formula & symmetry & method & remark & formation energy per atom [eV atom⁻¹] & expt. \\
\hline
Sc$_{3}$Pd$_{2}$Zn & P4/mmm & r²SCAN+rVV10 & doubtful: it includes the strain energy of another functional's geometry & -0.76 & - \\
W$_{2}$IrRu & P4/mmm & r²SCAN & - & -0.10 & - \\
MgLu2HfO6 & R3 & MACE-MPA-0 (machine-learned potential) & - & -3.58 & - \\
MnS$_{2}$ & P$\bar{3}$m1 & HSE & doubtful: it includes the strain energy of another functional's geometry & -0.56 & MnS2 (Pa-3): formation enthalpy -210 kJ/mol, or -0.72 eV/atom (298 K, thermochemical tables) \\
Pb4ZnS5 & I4 & r²SCAN+rVV10+SOC & - & -0.62 & - \\
Al$_{4}$PAsSb$_{2}$ & R3m & PET-OMAD-S (machine-learned potential) & - & -0.25 & - \\
In2PSb & R3m & r²SCAN & - & -0.25 & - \\
CdSn$_{3}$Se$_{4}$ & Pm$\bar{3}$m & PET-OMAD-S (machine-learned potential) & - & -0.44 & - \\
AgLaCu & P4/nmm & r²SCAN & - & -0.13 & - \\
Cd$_{3}$HgS$_{3}$Te & Cm & GGA-PBEsol & - & -0.46 & - \\
BaSr$_{2}$In$_{3}$Sn$_{3}$H$_{3}$ & R3 & r²SCAN & - & -0.53 & - \\
Gd$_{2}$AsO$_{2}$ & I4/mmm & SevenNet-l3i5 (machine-learned potential) & - & -2.64 & - \\
Sn$_{2}$TeS$_{6}$ & P$\bar{3}$1m & rVV10 & - & -0.34 & - \\
SiGe$_{7}$ & P3m1 & PET-MAD-S 1.6 (machine-learned potential) & - & 0.01 & - \\
HfTa$_{2}$C$_{2}$ & Immm & SCAN+rVV10 & - & -0.74 & - \\
MoTiAl$_{2}$ & P4/mmm & SevenNet-l3i5 (machine-learned potential) & - & -0.32 & - \\